Simulation summary

crystal & symmetry & system & method & volume [Å3/atom] & lab value \\
\hline
CaIrO3 (calcium iridium oxide) & P6322 & at 2 GPa & r2SCAN+SOC & 13 & CaIrO3 (Cmcm) at ambient pressure: volume 11.29 Å³/atom (2 K, diffraction) \\